Simulation summary

PBE gives antiperovskite CInSc3 a GH of 81.93 GPa, a VRH-averaged elastic modulus E of 192.2 GPa, a stiffness matrix element C11 of 210.7 GPa, a stiffness matrix element C12 of 41.48 GPa, a stiffness matrix element C44 of 80.18 GPa and a Poisson's ratio (Voigt–Reuss–Hill average) of 0.173.
PET-OMAD-S (machine-learned potential) gives Si4TaV in P2, no. 3 (under biaxial strain of -1% in the (100) plane) a total energy per atom referenced to zero strain of 3.649 meV per atom and a mean in-plane stress σ∥ (positive = tensile) of -4.428 GPa.
SCAN predicts that AlTi in P-6m2, no. 187 (remark: doubtful) has a magnetic moment of 0.29 μB per atom.
rigid-ion Morse (force field) gives B4 OZn (under biaxial strain of -1.5% in the (0001) plane) a volume per atom of 11.5 Å³ per atom. In experiments on unstrained OZn (P63mc), the volume is 11.90 Å³/atom (298 K, diffraction).
GLLB-SC predicts that AgBr8In2Rb in P-1, no. 2 (pressure: 4 GPa) has a CBM effective mass of 0.40 m0.
LDA predicts that FeCoC2O6 in R-3 has a ΔHf of -1.39 eV per atom.
PBEsol gives GePd2Si in P21, no. 4 (-2% strain applied along the [010] axis) (remark: doubtful: it relaxed to a cell whose proportions differ from the given one's by over 8%) an electronic density of states near the Fermi level (within about 0.2 eV) of 0.306 states/eV per atom, a total energy per atom referenced to zero strain of 2.731 meV per atom and a uniaxial tensile stress (negative in compression) of -2.982 GPa.
r²SCAN predicts that LuOs2Si2 in I4/mmm, no. 139 (under biaxial strain of -1.5% in the (100) plane) has a calculated bandgap energy of 0.00 eV.
PET-OMAD-S (machine-learned potential) predicts that Al3AsP2 in P3m1, no. 156 has a frequency of the lowest Γ-point optical mode (negative values denote imaginary frequencies) of 50.50 cm^-1.
PBE+rVV10L predicts that NW2 in I41/amd, no. 141 (remark: doubtful: it includes the strain energy of another functional's geometry) has a ΔHf of -0.14 eV per atom. When NW2 (face-centred cubic, Fm-3m) is measured, the formation enthalpy is -0.249 eV/atom.
PBE gives HfN4Sc3 in Pm-3m, no. 221 (+3% strain applied along the [001] axis) a calculated bandgap energy of 0.00 eV.
PBE+U predicts that Ba3CrMn2O9 in R3m has a ΔHf of -2.51 eV per atom.